With GGA-PBEsol, we obtain for orthorhombic PtSi (uniaxial strain ∥ [100]: -1%) a mean atomic volume of 14.8 Å³/atom. Experiment gives unstrained PtSi (Pnma) a volume of 14.79 Å³/atom (diffraction).

With PET-OMat-S+D3(BJ) (machine-learned potential), we obtain for SnSSe (#164) a shear modulus (VRH average) of 16.72 GPa, an E_VRH of 41.83 GPa, a C11 of 103.8 GPa, a C12 of 33.78 GPa, a C13 of 12.67 GPa and a C33 of 18.32 GPa.

Calculations on Ni6In2BiSb (nickel indium bismuth antimonide) (#25) ((100) biaxial strain, ε = +0.5%) with r²SCAN yield a mean atomic volume of 15.9 Å³/atom.

Calculations on AuAg2In (P3m1) with PET-OMat-S (machine-learned potential) yield a mean atomic volume of 19.6 Å³/atom.

Calculations on W3Co3SnGeSi2 (Pm) with GGA-PBEsol yield an avg. 1NN shell distance (W site) of 2.704 Å.

With LDA+U, we obtain for Sr3HfMn2O9 (strontium hafnium manganese oxide) (#99) an average DOS within approximately ±0.4 eV of the Fermi level of 0.332 states/eV per atom and a maximum site-projected spin moment of 3.139 Bohr magnetons.

With r²SCAN, we obtain for ferroelectric orthorhombic ZrO2 a mean atomic volume of 11.4 Å³/atom. Experiment gives it a volume of 11.28 Å³/atom (diffraction).

Calculations on Sn2Ge3SiN8 (Cm) with PW91 yield a CBM effective mass of 0.17 m_0.

With optB88-vdW, we obtain for In2GaSb3 (indium gallium antimonide) (#156) (remark: doubtful) an average DOS within approximately ±0.2 eV of the Fermi level of 0.025 states/eV per atom.

Calculations on PdCrO2 (palladium chromium oxide) (#12) (+3% strain along [010], no Poisson relaxation) with MACE-MPA-0 (machine-learned potential) yield a strain-induced change in total energy of 7.570 meV per atom and an axial stress under uniaxial loading (tensile positive) of 6.706 GPa.

With LDA+SOC, we obtain for hcp Mg (remark: doubtful) an average DOS within approximately ±0.2 eV of the Fermi level of 0.395 states/eV per atom.

Calculations on SnGe2SiO8 (#47) (+2% strain along [010], no Poisson relaxation) with rigid-ion Morse (force field) yield a strain-induced change in total energy of 5.606 meV per atom and an axial stress under uniaxial loading (tensile positive) of 8.921 GPa.

With GGA-PBE, we obtain for Ga2AlAs3 (gallium aluminum arsenide) (#156) ((0001) biaxial strain, ε = +1.6%) a strain-induced change in total energy of 4.950 meV per atom and a mean in-plane stress σ_∥ (positive = tensile) of 2.174 GPa.

With GGA-PBE, we obtain for PdAg4Cd2In intermetallic (#166) (under 3 GPa pressure) an average DOS within approximately ±0.2 eV of the Fermi level of 0.283 states/eV per atom.

With GW (G₀W₀@LDA), we obtain for antifluorite Rb2S a theoretical band-gap energy of 3.62 eV.

With HSEsol, we obtain for a 2D slab of VZrSe2Te2 (remark: doubtful) a magnetic moment of 0.28 Bohr magnetons per atom.

With MACE-MPA-0+D3(BJ) (machine-learned potential), we obtain for ScCu2GaO4 (scandium copper gallium oxide) (#164) (remark: without LO-TO splitting) a highest optical phonon frequency at Γ of 701 1/cm.

Calculations on ScCu4Al8 intermetallic (#139) with PET-MAD-S 1.6 (machine-learned potential) yield a bulk modulus of 103 GPa.

With GGA-PBE, we obtain for Mg3ZnO4 (C2/m) (+1.5% biaxial strain in the (001) plane, other dimensions held) (remark: without LO-TO splitting) a highest optical phonon frequency at Γ of 520 1/cm.

Calculations on W6C5 (tungsten carbide) (#12) (uniaxial strain ∥ [100]: +1.5%) with DFT-LDA yield an average DOS within approximately ±0.4 eV of the Fermi level of 0.346 states/eV per atom and an axial stress under uniaxial loading (tensile positive) of 7.831 GPa.

With r²SCAN+rVV10, we obtain for Cu7AuIn4 intermetallic (#10) (remark: doubtful: it includes the strain energy of another functional's geometry) a formation enthalpy of 0.01 eV/atom.

Calculations on ZnMnOTe (#156) ((0001) biaxial strain, ε = -2%) with GGA-PBE yield an out-of-plane strain ε_⊥ for the (0001) orientation of 1.813 %.

With r²SCAN, we obtain for MgCdTe2 (magnesium cadmium telluride) (#156) ((0001) biaxial strain, ε = +1.5%) a m_h* (harmonic average over directions) of 0.333 m_0.

With r²SCAN, we obtain for a 2D slab of NbSSe (uniaxially strained in-plane by -1.5%, normal to a shortest lattice vector) an average DOS within approximately ±0.2 eV of the Fermi level of 0.903 states/eV per atom, a strain-induced change in total energy of 1.965 meV per atom and a uniaxial stress (tension positive) of -1.329 N/m.